Calculations on a (001) slab of hafnia (HfO2) (thickness ≈ 8 Å, W substituted for the outermost Hf) with RPBE yield a calculated smallest direct gap of 0.474 eV.
Calculations on PbHgS2 (R3m, No. 160) with HSE06@PBE yield a calculated smallest direct gap of 1.654 eV.
Calculations on a 2D form of Bi2SSe2 (R-3m, No. 166) (N = 2 layers) with r2SCAN+rVV10 yield a calculated smallest direct gap of 0.858 eV.
With WC, we obtain for a sheet of Ge2SiH a calculated smallest direct gap of 0.828 eV.
With DFT-PBE, we obtain for the (10-11) surface plane of lithium bismuthide (Li3Bi) (P63/mmc, No. 194) (11.2-Å-thick slab) a calculated smallest direct gap of 0.623 eV.
With HSE06@PBE, we obtain for argutite (germania) a calculated smallest direct gap of 3.415 eV. In experiments on it, the band gap is 4.68 eV (rutile, 10 K, optical absorption).
Calculations on the ordered Hf0.5Zr0.5O2(100) surface (Cmmm, No. 65) (13.7-Å-thick slab) with HSE06@PBE yield a calculated smallest direct gap of 5.666 eV.
With vdW-DF, we obtain for a sheet of orthorhombic GeS (Pnma) (1 layer) a calculated smallest direct gap of 1.933 eV. In experiments on bulk GeS (Pnma), the smallest direct gap is 1.6 eV (single crystal, room-temperature absorption).
Calculations on the clinoenstatite-type magnesium metagermanate(001) surface (10.2-Å-thick slab) with PBE0@PBE yield a calculated smallest direct gap of 5.238 eV. When bulk MgGeO3 (Pbca) is measured, the optical gap is 5.68 eV (polycrystal, 295 K, diffuse reflectance).
Calculations on BNbO4 (I41/amd, No. 141) with HSE06@PBE yield a calculated smallest direct gap of 4.892 eV.
With PBE0@PBE, we obtain for SnHfO4 (I41md) a calculated smallest direct gap of 4.829 eV.
With DFT-HSE06, we obtain for the β-silicon nitride(0001) surface (7.3-Å-thick slab) a calculated smallest direct gap of 3.257 eV. In the lab, bulk Si3N4 (Fd-3m) shows a band gap of 5.05 eV.